Computed values

## ScNiH6 (space group R-3m)
r2SCAN meta-GGA results
energy of formation: -0.18 eV per atom

## (100) Sc3O4 surface (space group Fd-3m)
DFT (PBEsol) results
surface energy: 1.08 J/m²

## AgAuHg (space group Ama2)
r2SCAN+rVV10 results
spin polarisation of the current, negative for the minority spin: 0.00 %
root-mean-square Fermi velocity: 12.62 10⁵ m/s
lowest plasma frequency of any direction: 7.36 eV
resistivity times mean free path: 9.9 10⁻¹⁶ Ω m²
resistivity times mean free path, along the best axis: 8.2 10⁻¹⁶ Ω m²
resistivity times mean free path, along the worst axis: 11.8 10⁻¹⁶ Ω m²

## GeO2 (space group I4/m)
HSE06 hybrid DFT results
computed least direct gap: 5.05 eV
density: 5.12 g/cm³
measured: GeO2 (amorphous): density 3.667 g/cm³; GeO2 (rutile, P42/mnm): band gap 4.68 eV

## cinnabar HgTe
r2SCAN+rVV10 results
shear modulus: 14 GPa
Young's modulus: 36 GPa
measured: HgTe (F-43m): shear modulus 14.7 GPa, Young's modulus 39.4 GPa (290 K, Hill average from single-crystal stiffnesses)

## Ca2CrNbO6 (space group P21/c)
r2SCAN+U results
net moment: 0.00 μB per atom

## Pt7Ga (space group Fm-3m), (331) surface
r2SCAN meta-GGA results
surface energy: 1.75 J/m²

## Tl4SrPbTi2S8 (space group P2)
r2SCAN+rVV10 results
net moment: 0.00 μB per atom